Crystal	Space group	Case	observed	Theory	Remark	Computed band gap [eV]
downeyite (selenium dioxide)	-	pressure: 1.5 GPa	-	HSE06+D3(BJ)	-	5.1
HgAuCsSe2	#67	-	-	hybrid DFT (HSE06)	-	2.0
Cu2MnGeS2Te2	C2	-	-	DFT (PBEsol)	-	0.0
Al4Cu3La2Ge	#115	constrained to the La2Au3Al4Ge lattice	-	hybrid DFT (HSE06)	-	0.0
ZnBa2SeO6	#225	-	-	hybrid DFT (HSE06)	-	1.5
LuYH2O2S2	#6	-	-	DSH	-	4.4
ordered ZnS0.75Te0.25	#160	pressure: 2 GPa	-	PBE0	-	1.9
Al3Ni2Ru4Ti2Si	#107	ε_biax = -1% in the (001) plane	-	DFT (r2SCAN)	-	0.0
PdTeO3	#11	ε_biax = -1% in the (001) plane	-	DFT (LDA)	-	0.3
CoTa2O6	P42/mnm	-	optical gap = 3.22 eV (taking the gap as direct, at an unstated temperature, by diffuse reflectance, on a powder)	DFT (PBEsol)	-	0.2
GaW3C2	#194	pressure: 16 GPa	-	AM05	-	0.0
TlH2N	#11	ε_biax = +1% in the (001) plane	-	hybrid DFT (HSE06)	doubtful: a label or description may not fit the structure that was computed	1.4
Ca2ZrSnO6	Pm	-	-	PBE0@PBE	-	5.1
SnHfSe4	#164	ε_biax = -1% in the (0001) plane	-	PBE0	-	1.7
Ti2Si2WC5	#156	-	-	DFT (PBEsol)	-	0.0
HgZnSSe	#156	-	-	evGW0@r2SCAN	-	1.2
ordered Rb0.4Na0.6Br	#12	-	-	SCAN	-	4.6
C4H9NO4Se	Pc	at 4.5 GPa	-	HSE06+D3(BJ)	-	4.9
cubic lanthanum indate	-	-	-	RS-DDH	-	3.5
Al2Ga4N3AsP2	#146	(0001) biaxial strain, ε_∥ = +2.4%, ε_⊥ = 0	-	BLYP	-	0.0
3R-WS2	R3m	-	optical gap = 2.07 eV (3R)	HSE06+D3	-	1.7
HfGeSi2O8	Pm	-	-	mTASK	-	3.5
PbAu2	#227	-	band gap = 0 eV (a metal, no gap)	AM05	-	0.0
Sn2C13Si	P3m1	-	-	DFT (PBEsol)	-	0.0